{"formula": "HfWO4", "sg": "I-4m2", "xc": "SevenNet-0 (machine-learned potential)", "remark": "doubtful: it relaxed to a cell whose proportions differ from the given one's by over 8%; without LO-TO splitting", "highest phonon wavenumber at q = 0 (without LO–TO splitting) [cm-1]": 446}
{"formula": "Y2CoPd3", "sg": "R-3m", "xc": "PBEsol", "remark": "without LO-TO splitting", "highest phonon wavenumber at q = 0 (without LO–TO splitting) [cm-1]": 267}
{"formula": "CuGeLa", "sg": "P-6m2, #187", "xc": "vdW-DF3-opt1", "remark": "without LO-TO splitting", "highest phonon wavenumber at q = 0 (without LO–TO splitting) [cm-1]": 223}
{"formula": "Y2WCo2", "sg": "Immm", "xc": "PET-OMat-S (machine-learned potential)", "remark": "without LO-TO splitting", "highest phonon wavenumber at q = 0 (without LO–TO splitting) [cm-1]": 228}
{"formula": "Fe5NiPt6", "sg": "Cmmm, #65", "xc": "EAM (force field)", "remark": "without LO-TO splitting", "highest phonon wavenumber at q = 0 (without LO–TO splitting) [cm-1]": 235}
{"formula": "InO7Pb2Y", "sg": "Imma, #74", "xc": "HSE06", "remark": "without LO-TO splitting", "highest phonon wavenumber at q = 0 (without LO–TO splitting) [cm-1]": 698}
{"formula": "LaOS", "sg": "Cmce, #64", "case": "sheared by +2.4% between the [100] and [001] axes", "expt.": "unstrained LaOS (Cmce): highest zone-centre phonon = 498 cm⁻¹ (powder, Raman)", "xc": "PBEsol", "remark": "without LO-TO splitting", "highest phonon wavenumber at q = 0 (without LO–TO splitting) [cm-1]": 502}
{"formula": "As2PbPd7", "sg": "I4/mmm, #139", "xc": "PET-OMat-S (machine-learned potential)", "remark": "without LO-TO splitting", "highest phonon wavenumber at q = 0 (without LO–TO splitting) [cm-1]": 209}